Computed values

## rhombohedral SrB₂MnO₆ (R3̄)
rVV10 results
highest spin moment of any atom: 2.697 Bohr magnetons

## Ca2RhF8 (C2/m), (100) surface, 9.0 Å film
DFT (LDA) results
remark: doubtful: the smearing may have much effect on the result
highest spin moment of any atom: 0.624 Bohr magnetons

## Cr2AgSe4 (I41/amd)
DFT-HSE06 results
highest spin moment of any atom: 3.140 Bohr magnetons

## RuNbO4 (I41md), (110) surface, 7.2 Å film
DFT-HSE06 results
highest spin moment of any atom: 0.725 Bohr magnetons

## trigonal CoAs₂O₆(101̄1) surface (P3̄1m), 12.1 Å thick
r2SCAN+rVV10 results
remark: not the ground state
highest spin moment of any atom: 2.692 Bohr magnetons

## Y3AlC (Pm-3m), Zn substituting for Al, 1 in 8
r2SCAN0 results
highest spin moment of any atom: 0.160 Bohr magnetons

## rhombohedral Y₃Fe₈Ni (R3̄m), neutral Y vacancy defect (16-fold site), 36-site supercell
HISS results
highest spin moment of any atom: 3.037 Bohr magnetons

## tetragonal LaMnGe (P4/nmm)
DFT-HSE06 results
highest spin moment of any atom: 3.964 Bohr magnetons
experimental value: ordered moment 3.58 μB (for Mn, 2 K, neutron powder diffraction)

## Ba2CuWO6 (I4/mmm)
DFT-r2SCAN results
highest spin moment of any atom: 0.711 Bohr magnetons

## FeAsO4 (P-1)
r2SCAN+rVV10 results
highest spin moment of any atom: 3.944 Bohr magnetons
experimental value: FeAsO4 (P21/c): ordered moment 4.01 μB (for Fe, 4.2 K, time-of-flight neutron powder diffraction)

## beta-RbCrCl₃
HISS results
remark: not the ground state
highest spin moment of any atom: 3.630 Bohr magnetons

## triclinic CuCo₂As₂O₈(001) surface (P1̄), 6.2 Å thick
DFT-r2SCAN results
highest spin moment of any atom: 2.594 Bohr magnetons

## monoclinic ReO₂F₃ (rhenium dioxytrifluoride) (P2₁/c), Cl at the O position (site 2 of 2), 1 in every 16 substituted
DFT-HSE06 results
remark: doubtful: the result may have an error that comes from the set-up or the analysis
highest spin moment of any atom: 0.438 Bohr magnetons

## Eu2PBr (R-3m), (11-20) surface, 4.2 Å film
DFT-PBEsol results
highest spin moment of any atom: 6.805 Bohr magnetons

## tetragonal Rb₂MoOBr₅ (I4mm)
r2SCAN+rVV10 results
highest spin moment of any atom: 0.477 Bohr magnetons

## NaSrRu2O6 (Pmc21), neutral Na vacancy, 40-atom cell
HSE12 results
highest spin moment of any atom: 1.565 Bohr magnetons

## PrZnSbO (P4/nmm), (101) surface, 3.7 Å film
DFT-PBEsol results
highest spin moment of any atom: 1.913 Bohr magnetons

## HfVO₄, film with its surfaces parallel to the (001) planes, film thickness ca. 10 Å, Miller indices {110} in the underlying tetragonal lattice, Se substitution at the outermost O positions
DFT-r2SCAN results
highest spin moment of any atom: 1.767 Bohr magnetons

## monoclinic Co₃PtNi₂ (C2/m)
HSE12s results
remark: doubtful: the run may have ended in a false, metastable or unconverged electronic or spin state
highest spin moment of any atom: 2.402 Bohr magnetons

## tetragonal stannous oxide, Mo at the Sn position, 1 in every 16 substituted
rVV10 results
remark: doubtful: differences from other cells or methods may come from unequal k-meshes, smearings or other settings
highest spin moment of any atom: 1.980 Bohr magnetons

## rhombohedral NiGeO₃(0001) surface (R3̄), 18.2 Å thick
HISS results
highest spin moment of any atom: 1.772 Bohr magnetons

## Ca2CuFeO3S, (100) film, about 8 Å thick
DFT-HSE06 results
highest spin moment of any atom: 4.009 Bohr magnetons

## orthorhombic Ca₂VO₄(010) surface (Pbam), 13.7 Å thick
DFT-HSE06 results
highest spin moment of any atom: 0.851 Bohr magnetons

## NaCl-type neodymium monophosphide
DFT-r2SCAN results
highest spin moment of any atom: 3.037 Bohr magnetons
experimental value: ordered moment 1.83 μB (for Nd, by neutron diffraction, on a powder)